crystal, space group, system, method, result, measured
rhombohedral MgCd₃SeTe₃, "R3m, #160", +2.4% shear strain between [11-20] and [0001], r²SCAN+D4, "calculated direct gap E_g,dir 1.340 eV", -
rhombohedral ordered In₀.₈Al₀.₂As, "R3m, #160", -, HSE06, "calculated direct gap E_g,dir 0.710 eV; reciprocal of the direction-averaged inverse hole effective mass 0.110 m0", -
hexagonal RbBaAs, "P6₃/mmc, #194", on the lattice of KBaAs, sX-LDA, "calculated direct gap E_g,dir 1.000 eV", -
SrMg2Sb2, P-3m1, -, HSE06, "calculated direct gap E_g,dir 2.161 eV", -
cubic Tl₃VSe₄, "I4̄3m, #217", +3% biaxial strain in the (111) plane, HSE06, "calculated direct gap E_g,dir 2.291 eV", -
orthorhombic ordered InP₀.₈Sb₀.₂, "Imm2, #44", -, HISS+SOC, "calculated direct gap E_g,dir 1.008 eV", -
rhombohedral YScAl₂O₆, "R3̄, #148", -, HSE06, "calculated direct gap E_g,dir 6.718 eV", -
monoclinic TeSe₃O₁₂, "P2, #3", +1.5% shear strain between [001] and [010], HSE06, "calculated direct gap E_g,dir 2.814 eV", -
monoclinic ordered GeS₀.₅Se₁.₅, "Cm, #8", -2.4% biaxial strain in the (001) plane, PBEsol+D3(BJ), "calculated direct gap E_g,dir 0.604 eV", -
cubic Li₆PO₅I, "F4̄3m, #216", -, HSE06, "calculated direct gap E_g,dir 7.003 eV", -
3R-molybdenum ditelluride, "R3m, #160", at 1.5 GPa, HSE06, "calculated direct gap E_g,dir 1.534 eV", MoTe2 (P63/mmc) at ambient pressure: smallest direct gap 1.03 eV (room-temperature photoluminescence)
rhombohedral Pb₅S₂Se₂Te, "R3m, #160", +2% uniaxial strain along [0001], HSE06, "calculated direct gap E_g,dir 0.973 eV; strain energy per atom 1.554 meV atom⁻¹; uniaxial normal stress (compression negative) 0.766 GPa", -
monoclinic ordered Sc₀.₅In₀.₅N, "C2/m, #12", -, DD-RSH-CAM, "calculated direct gap E_g,dir 2.683 eV", -
Mg4SnSe2Te3, R3m, +1% biaxial strain in the (0001) plane, HSE06, "calculated direct gap E_g,dir 1.462 eV", -
GeScSbSe, P3m1, -, LDA (VWN), "calculated direct gap E_g,dir 0.750 eV", -
monoclinic Zn₃SiGe₂P₆, "C2, #5", -, HSE06, "calculated direct gap E_g,dir 1.292 eV", -